* tetragonal lead titanium oxide (P4mm), (001) plane strained biaxially by -1.5%: PBEsol volume 12.9 Å³ per atom [observed: unstrained PbTiO3 (P4mm): volume 12.68 Å³/atom (298 K, diffraction)]